Computed values

Q: What does PBE+D3(BJ) give for VOClBr in Imm2, #44?
A: The mean atomic volume is 19.5 Å3/atom.

Task: estimate the PBE+D3(BJ) result for Mo3SnS4Se4 in Pmm2, #25.
Answer: enthalpy of formation -0.55 eV per atom

Q: What does PBEsol give for Sc2InGaS6 in P-6m2?
A: The mass per unit volume is 3.591 g/cm³, the mean NN distance is 2.484 Å, the a-axis lattice constant is 4.065 Å, the c is 15.09 Å and the mean distance between the S site and its first-shell neighbors is 2.514 Å.

Q: What does PBEsol give for TaVSe5 in I4mm, #107?
A: The mean density of states in a window of roughly ±0.2 eV centred on E_F is 0.660 states/eV per atom, the spin polarisation of the electronic states near the Fermi level is 4.72 % and the highest spin moment of any atom is 0.171 Bohr magnetons.

Q: What does PET-OMat-S (machine-learned potential) give for Nb3V3Mn2 in R3m?
A: The second-order elastic constant C44 is 60.52 GPa, the Hill-averaged Poisson ratio is 0.393, the polycrystalline longitudinal sound velocity is 5.710 km/s, the S-wave velocity of the polycrystalline material is 2.396 km/s and the Θ_D (elastic) is 330.7 K.

Task: estimate the PBEsol result for InGaO2 in R3m, #160.
Answer: mean atomic volume 16.0 Å3/atom

Q: What does SevenNet-0 (machine-learned potential) give for TiRuO4 in P-421m (-0.5% uniaxial strain along [001]) (remark: without LO-TO splitting)?
A: The highest Γ-point phonon frequency is 702 cm^-1.

Task: estimate the LAK result for Sc2InHf2N5 in R-3m, #166 (+2% strain applied along the [11-20] axis).
Answer: strain energy per atom 4.770 meV/atom and longitudinal stress in uniaxial tension (+) or compression (−) 6.105 GPa

Task: estimate the PBE+U result for K2MgCoF6 in P4/mmm, #123.
Answer: a-axis lattice constant 4.052 Å and c 8.271 Å

Task: estimate the PBE+D3(BJ) result for In3GaSe2S2 in P3m1, #156 (-1.2% (0001) biaxial strain).
Answer: perpendicular strain ε_⊥ along the (0001) normal 0.733 %

Task: estimate the mBJ result for In2GaAlO6 in P-6m2, #187.
Answer: electron band mass 0.35 mₑ

As measured, GaP (zinc blende, F-43m) has a bulk modulus of 87.5 GPa (single crystal, single-crystal XRD in diamond anvil cell).
Q: What does GFN1-xTB (tight binding) give for NaCl-type gallium phosphide?
A: The B_0 is 80 GPa.

Task: estimate the PBEsol result for HfSnSe4 in Cmmm, #65.
Answer: mean atomic volume 26.3 Å3/atom

Q: What does HSE06 give for Bi2O2Se in I4/mmm?
A: The calculated minimum direct band gap is 2.004 eV.

Q: What does PBE give for Ge5SiN8 in F-43m, #216 (+3% (111) biaxial strain)?
A: The electron band mass is 0.28 mₑ.

Q: What does SevenNet-l3i5+D3(BJ) (machine-learned potential) give for ScTaCl8 in P2, #3?
A: The frequency of the lowest Γ-point optical mode (negative values denote imaginary frequencies) is 43.39 cm^-1.

Q: What does optB88-vdW give for AuI in P42/ncm?
A: The second-order elastic constant C33 is 26.45 GPa, the second-order elastic constant C44 is 7.98 GPa and the Hill-averaged Poisson ratio is 0.311.

Task: estimate the LDA (VWN) result for Cs2LiBiBr6 in Fm-3m, #225.
Answer: reciprocal of the direction-averaged inverse hole effective mass 1.439 mₑ

Q: What does LDA give for Rb2CsScF6 in I4/m, #87?
A: The enthalpy of formation is -3.65 eV per atom.

Q: What does SevenNet-l3i5 (machine-learned potential) give for AuNi4In3 in P-6m2, #187 (under 5 GPa pressure)?
A: The mean atomic volume is 16.4 Å3/atom.

Task: estimate the PBE result for Fe2Co2PdNi3 in Pmm2.
Answer: mean density of states in a window of roughly ±0.2 eV centred on E_F 0.724 states/eV per atom, spin polarisation of the electronic states near the Fermi level -56.89 % and highest spin moment of any atom 2.940 Bohr magnetons

Q: What does PET-MAD-S 1.6+D3(BJ) (machine-learned potential) give for zinc-blende InP in F-43m (+2% uniaxial strain along [111])?
A: The strain energy per atom is 3.298 meV/atom and the longitudinal stress in uniaxial tension (+) or compression (−) is 2.066 GPa.

Experimentally, AlN (F-43m) has a highest zone-centre phonon of 646 cm⁻¹ (film, infrared spectroscopic ellipsometry).
Q: What does RPBE give for wurtzite aluminum nitride (remark: without LO-TO splitting)?
A: The highest Γ-point phonon frequency is 710 cm^-1.

Q: What does PBE give for CdHgZn2Se4 in P3m1, #156 (+2% (11-20) biaxial strain)?
A: The perpendicular strain ε_⊥ along the (11-20) normal is -1.789 %.

Q: What does r2SCAN give for Mg2CrMoO8 in I-4m2 (remark: doubtful)?
A: The enthalpy of formation is -2.30 eV per atom.

Task: estimate the PBEsol result for Ba2TiTaO6 in P4/mmm, #123 (-1% (001) biaxial strain).
Answer: a-axis lattice constant 3.993 Å, c 8.127 Å, mass per unit volume 7.684 g/cm³, mean NN distance 2.155 Å, smallest first-neighbour distance of oxygen 1.996 Å and longest O bond length in the first coordination shell 2.051 Å

Task: estimate the MACE-MPA-0 (machine-learned potential) result for Ge3SSe2 in P-3m1, #164.
Answer: mean atomic volume 21.9 Å3/atom

Task: estimate the HSE06 result for In4AlGaSe3S3 in Cm, #8 (under 1.5 GPa pressure).
Answer: calculated band-gap energy 1.43 eV

Measurements on Tl2PdCl4 (P4/mmm) find a highest zone-centre phonon of 325.5 cm⁻¹ (powder, far-infrared absorption).
Q: What does PBEsol give for Tl2PdCl4 in P4/mmm (remark: without LO-TO splitting)?
A: The highest Γ-point phonon frequency is 329 cm^-1.

Task: estimate the MACE-MPA-0 (machine-learned potential) result for Pb2TiSiO6 in Fm-3m.
Answer: frequency of the lowest Γ-point optical mode (negative values denote imaginary frequencies) 50.75 cm^-1

Task: estimate the PBEsol result for a sheet of HfSnSe2Te2 (+2.4% biaxial strain in its plane).
Answer: WF 5.77 eV

Task: estimate the LDA result for InAlO3 in Pm-3m, #221 (under 6 GPa pressure).
Answer: mean density of states in a window of roughly ±0.2 eV centred on E_F 0.239 states/eV per atom